Cs2MgH4 [I4/mmm, tetragonal] by WC -> theoretical minimum direct band gap 3.264 eV
TlGaSSe [R3m] by r²SCAN0 -> theoretical minimum direct band gap 1.567 eV
Ag4HClBr2 [P2/m, monoclinic] by M06-SX -> theoretical minimum direct band gap 2.096 eV
Y5InN6 [P2/m], +2.4% biaxial strain in the (010) plane, other dimensions held by DD-RSH-CAM -> theoretical minimum direct band gap 1.752 eV
Cu2ZnGeSe4 [I-4] by HISS+SOC -> theoretical minimum direct band gap 1.390 eV [experiment: band gap 1.38 eV (powder, diffuse reflectance)]
K2CaTiS4 [P2/m, monoclinic] by GW (G0W0@HSE06) -> theoretical minimum direct band gap 2.063 eV
KClF2 [R-3m, rhombohedral] by r²SCANh -> theoretical minimum direct band gap 4.863 eV
Sn3Ge2S10 [P-3m1, trigonal], -1.6% isotropic strain within the (0001) plane by HSE06 -> theoretical minimum direct band gap 1.841 eV
LiAgSe [P63/mmc, hexagonal] by N12-SX -> theoretical minimum direct band gap 0.523 eV
Y2SSe2 [Immm, orthorhombic] by MVS -> theoretical minimum direct band gap 2.172 eV
BaZnBO3F [P-6], +1% biaxial strain in the (11-20) plane by RS-DDH -> theoretical minimum direct band gap 7.540 eV
ScGaAlN3 [I4mm, tetragonal], under 16 GPa by WC -> theoretical minimum direct band gap 0.616 eV
MgCd2Te3 [Cmc21, orthorhombic], -0.75% [001] uniaxial strain by r²SCAN+D3(BJ) -> theoretical minimum direct band gap 1.942 eV
NaKSeS [P3m1] by PBEsol+D3 -> theoretical minimum direct band gap 1.212 eV
FrLuS2 [P63/mmc] by optB86b-vdW -> theoretical minimum direct band gap 2.232 eV
CuAlTe2 [I-42d] by HSE06 -> theoretical minimum direct band gap 2.228 eV [experiment: band gap 2.06 eV]